DFT results

Cs<sub>4</sub>AuCuAs<sub>2</sub> in C2/m, at 4 GPa by DFT (PBEsol) (remark: doubtful) -> mean electronic relative permittivity 9.148, long-wavelength refractive index (mean over directions) 3.025
SrCaHgF<sub>6</sub> in Imm2 by DFT (r2SCAN) -> mean electronic relative permittivity 2.510, long-wavelength refractive index (mean over directions) 1.585
Zn<sub>4</sub>Hf<sub>4</sub>Bi<sub>3</sub>Sb in I4mm by DFT (PBEsol) -> volume 21 Å³/atom
MoGeP in P4/nmm by HISS -> bulk modulus 198 GPa
trinickel nitride in P-6m2 by PBEsol+SOC -> density of states within about 0.2 eV of the Fermi level 0.906 states/eV per atom, largest spin moment on one atom 0.520 μB, largest orbital moment on one atom, in size 0.061 μB
KFe2IO6 in R3 by MVS -> theoretical band gap 2.1 eV
YTiC in P4/nmm by hybrid DFT (HSE06) -> elastic constant C33 204.2 GPa, elastic constant C44 81.12 GPa, Poisson's ratio (Hill average) 0.223, longitudinal speed of sound in a polycrystal 6.844 km/s, transverse speed of sound in a polycrystal 4.086 km/s, elastic Debye temperature 517.9 K
tungsten dinitride in Fd-3m by GLLB-SC -> theoretical band gap 1.6 eV
InBi in P4/nmm, +0.8% biaxial strain in the (001) plane by hybrid DFT (HSE06) -> volume 31 Å³/atom; vs experimental value: unstrained InBi (P4/nmm): volume 29.88 Å³/atom (diffraction)
CdZrSeO<sub>6</sub> in P312 by hybrid DFT (HSE06) -> lowest optical phonon at the zone centre (negative if imaginary) 51.48 cm⁻¹
rock-salt CaO in Fm-3m by SCAN+rVV10 -> theoretical smallest direct gap 4.510 eV; vs experimental value: smallest direct gap 6.88 eV (NaCl type, single crystal, 2 K, direct gap at X point)
SrAgO<sub>2</sub> in P4/mmm, under uniaxial strain of +1.6% in the [001] direction by hybrid DFT (HSE06) (remark: without LO-TO splitting) -> top optical phonon 561 cm-1
zinc telluride, under uniaxial strain of +1.5% in the [111] direction by GLLB-SC -> theoretical smallest direct gap 1.845 eV; vs experimental value: unstrained ZnTe (F-43m): band gap 2.39 eV (2 K)
HfGe in Fm-3m by AM05 -> volume 19 Å³/atom
Ge<sub>11</sub>C in P3m1 by DFT (PBEsol) -> energy of formation 0.3 eV/atom
Pb<sub>6</sub>SSe<sub>4</sub>Te in P3m1 by DFT (PBEsol) (remark: without LO-TO splitting) -> top optical phonon 200 cm-1
AgZn<sub>2</sub>GaO<sub>4</sub> in I-42m by SevenNet-0 (machine-learned potential) -> bulk modulus 118 GPa
ordered WSe<sub>0.25</sub>Te<sub>1.75</sub> in Cm by r2SCAN+rVV10 -> lattice constant a 28.91 Å, lattice constant b 3.507 Å, lattice constant c 6.074 Å, density 9.417 g/cm³, mean distance to the nearest neighbour 2.675 Å, β of the conventional cell 102.1 °
TaRu<sub>2</sub> in Cmmm by hybrid DFT (HSE06) -> theoretical band gap 0.0 eV
Pt<sub>2</sub>Mg<sub>3</sub>In in Pn-3m by PET-OMat-S (machine-learned potential) -> shear modulus (Hill average) 19.01 GPa, Young's modulus (Hill average) 52.62 GPa, highest zone-centre vibration of the computed cell 263.7 cm⁻¹, energy of mixing from PtIn2 and PtMg2 in the Fm-3m structure -23.06 meV/atom, Poisson's ratio (Hill average) 0.384, longitudinal speed of sound in a polycrystal 3.663 km/s
strontium carbonate in Imm2 by DFT (PBEsol) -> theoretical smallest direct gap 4.903 eV
Sc4PAs3 in Cmmm, -3% uniaxial strain along [010] by hybrid DFT (HSE06) -> density of states within about 0.2 eV of the Fermi level 0.082 states/eV per atom, energy relative to the unstrained cell 12.60 meV/atom, uniaxial stress, positive in tension -7.105 GPa
SnGe<sub>3</sub>SeTe<sub>3</sub> in R3m by PET-OMAD-S (machine-learned potential) -> volume 26 Å³/atom
SrCrF6 in R-3m by MACE-MPA-0 (machine-learned potential) -> volume 14 Å³/atom; vs experimental value: volume 12.52 Å³/atom (diffraction)